Simulation summary

Q: What does r²SCAN give for cubic ClCs$_{3}$O (Pm$\bar{3}$m)?
A: The volume is 37.7 Å³/atom.
As measured, ClCs3O (Pnma) has a volume of 34.30 Å³/atom (diffraction).

Task: estimate the r2SCANh result for orthorhombic Ba$_{2}$MnTe$_{3}$ (Pnma).
Answer: volume 37.3 Å³/atom
In experiments on it, the volume is 36.36 Å³/atom (diffraction).